Q: What does HSE06 give for Na3Ba2CaP2As in Amm2?
A: The calculated Eg is 1.87 eV.

Task: estimate the RS-DDH result for LaSeF in P4/nmm (at the lattice parameters of YSeF).
Answer: calculated Eg 1.49 eV
As measured, unstrained LaSeF (P4/nmm) has a band gap of 2.2 eV.

Task: estimate the HSEsol result for GaAl4Sb5 in I-4.
Answer: calculated Eg 1.63 eV
Measurements on Al0.8Ga0.2Sb (alloy, F-43m) find a band gap of 1.49 eV (300 K, cast ingot, p-type 8.6e17 to 2.8e18 cm-3, optical).

Q: What does HSE06 give for Pb3HgSTe3 in Pm?
A: The calculated Eg is 1.20 eV.

Task: estimate the HSE06 result for Rb3Ag3Sb2 in R-3m.
Answer: calculated Eg 1.81 eV

Q: What does r2SCAN give for BaSr2Tl3S3Cl3 in Cm (biaxially strained by -2% in the (001) plane)?
A: The calculated Eg is 3.17 eV.

Task: estimate the HSE06 result for MgSc2SeSTe2 in P1 (at the lattice parameters of MgIn2SeSTe2).
Answer: calculated Eg 2.12 eV

Q: What does HSE03 give for Zr3C2Si in P63/mmc?
A: The calculated Eg is 0.00 eV.

Q: What does r2SCAN+SOC give for Ti3Mo3Sb2 in R32?
A: The calculated Eg is 0.00 eV.

Q: What does LDA+SOC give for VSe in P63/mmc (-1.6% biaxial strain in the (0001) plane) (remark: not the ground state)?
A: The calculated Eg is 0.00 eV.

Task: estimate the r2SCAN result for KLi4CuO2Se in P4/mmm.
Answer: calculated Eg 2.10 eV

Task: estimate the HSE06 result for PbZrO3 in R-3c (remark: doubtful: two programs disagree under PBEsol).
Answer: calculated Eg 3.80 eV

Task: estimate the GW (G₀W₀@HSE06) result for KInCl3 in R3 (biaxially strained by +0.5% in the (0001) plane).
Answer: calculated Eg 4.54 eV

Task: estimate the SOGGA result for NiN in F-43m (on the lattice of MnN).
Answer: calculated Eg 0.00 eV

Task: estimate the HSE06 result for TaRu4CN4 in P3m1 (at the lattice parameters of TaMo4CN4).
Answer: calculated Eg 0.00 eV

Task: estimate the vdW-DF-cx result for BaAgAsO4 in Cmcm.
Answer: calculated Eg 1.34 eV

Task: estimate the r2SCAN result for Mn2CoSn in F-43m (uniaxial strain ∥ [111]: +2.4%, transverse dimensions constant).
Answer: calculated Eg 0.00 eV

Q: What does mBEEF give for RuCo3Al4 in P4/mmm?
A: The calculated Eg is 0.00 eV.

Q: What does r2SCAN give for K2Li2Cd2Se3S in C2?
A: The calculated Eg is 2.08 eV.

Task: estimate the ωB97X result for rhombohedral BaTiO3 in R3m (-2.4% uniaxial strain along [1-100]).
Answer: calculated Eg 8.66 eV
Experimentally, unstrained BaTiO3 (tetragonal perovskite) has a band gap of 3.2 eV (approximate value).

Q: What does HSE06 give for Cs4BeSb2 in R-3m?
A: The calculated Eg is 1.60 eV.

Task: estimate the PBEsol result for InAlN2 in P3m1 (+1% biaxial strain in the (11-20) plane).
Answer: calculated Eg 0.82 eV
As measured, Al0.5In0.5N (alloy, wurtzite, P63mc) has an optical gap of 2.56 eV (film, sputtered on sapphire, degenerate n-type 10^20-10^21 cm-3, Burstein-Moss shifted).

Task: estimate the HSE06 result for SrAg2SiSe4 in I-42m.
Answer: calculated Eg 0.95 eV

Task: estimate the HSE06 result for MgCd3SeTe3 in Pmm2 (-2% uniaxial strain along [010]).
Answer: calculated Eg 1.65 eV